DFT results

WMoIrAl (Pmmm, orthorhombic)
functional: DFT-LDA
mean atomic volume: 14.5 A^3/atom

Hf5ZrO6 (P-6, hexagonal)
functional: DFT (PBEsol)
K0: 224 GPa

KLiMg3O4 (Cm)
functional: SevenNet-0+D3(BJ) (machine-learned potential)
formation enthalpy: -2.37 eV atom⁻¹

ZnSbI (Cmcm, orthorhombic)
functional: r2SCAN+D3(BJ)
lattice parameter along the a axis: 4.598 Å
lattice parameter b: 21.15 Å
lattice parameter c: 4.169 Å
density: 5.144 g/cm3
average nearest-neighbor distance ⟨dNN⟩: 2.631 Å

SrAl2O4 (C2, monoclinic), +1.5% (010) biaxial strain
functional: rigid-ion Morse (force field)
mean atomic volume: 13.5 A^3/atom
measured: unstrained SrAl2O4 (P21): volume 13.71 Å³/atom (diffraction)

TaPd (P4/nmm), -1.5% biaxial strain in the (001) plane
functional: r2SCAN meta-GGA
lattice parameter along the a axis: 3.238 Å
lattice parameter c: 6.182 Å
density: 14.72 g/cm3
average nearest-neighbor distance ⟨dNN⟩: 2.678 Å
minimum distance from Pd to its nearest neighbors: 2.678 Å
longest Pd–X distance (X = first-shell neighbor): 3.238 Å

CaO2 (Cmcm, orthorhombic)
functional: HSE06 hybrid DFT
mean atomic volume: 14.2 A^3/atom

Zr2SbS (R3m, rhombohedral)
functional: DFT-LDA
electronic density of states near the Fermi level (within about 0.2 eV): 0.610 states/eV per atom
Fermi-surface average of vF: 4.741 10⁵ m/s